Lattice constant a: calculated and measured

L-Mg2NF. Calculations give 4.166 Å with HSE06, 4.161 Å with r²SCAN and 4.181 Å with PBEsol. In the lab it is 4.186 Å (diffraction).

Fe4N (P-43m). Calculations give 3.839 Å with PBE, 3.739 Å with PBEsol and 3.631 Å with LDA. Experiment gives 3.797 Å.

Cs3CoCl5 (I4/mcm). Calculations give 9.383 Å with HSE06 and 9.252 Å with r²SCAN. In the lab it is 9.219 Å (tetragonal).

NaAlTe2 (I4/mcm). Calculations give 8.285 Å with r²SCAN and 8.121 Å with PBEsol. Experiment gives 8.31 Å.

double perovskite Ba2CoMoO6. Calculations give 8.057 Å with r²SCAN, 8.124 Å with PBE and 7.987 Å with PBEsol. Experiment gives 8.086 Å (diffraction), 8.086 Å and 8.088 Å (295 K, powder X-ray diffraction).

KSnSb (P63mc). Calculations give 4.416 Å with r²SCAN and 4.369 Å with PBEsol. Measurements give 4.35 Å (diffraction).

2H-NbS2. Calculations give 3.333 Å with r2SCAN+D3(BJ), 3.338 Å with r2SCAN+rVV10, 3.376 Å with rVV10, 3.302 Å with PBE+D3(BJ) and 3.325 Å with rev-vdW-DF2. Experiment gives 3.31 Å (2H), 3.33 Å (X-ray diffraction) and 3.324 Å (hexagonal P63/mmc).

hexagonal MnTe. Calculations give 4.1 Å with PBE. Measurements give 4.15 Å (diffraction), 4.13 Å (NiAs type), 4.14 Å (hP4) and 4.148 Å (hexagonal alpha (NiAs type), powder XRD refinement).

cubic Laves phase YCo2 (Fd-3m). Calculations give 7.174 Å with r²SCAN and 7.043 Å with PBEsol. Experiment gives 7.216 Å (Laves phase, X-ray powder diffraction), 7.221 Å (MgCu2 type), 7.197 Å (powder XRD) and 7.22 Å (C15).

KSmO2 (R-3m). Calculations give 3.532 Å with PBEsol. In the lab it is 3.55 Å (α-NaFeO2 type, X-ray powder diffraction).

layered LiVS2. Calculations give 3.239 Å with LDA. Experiment gives 3.38 Å.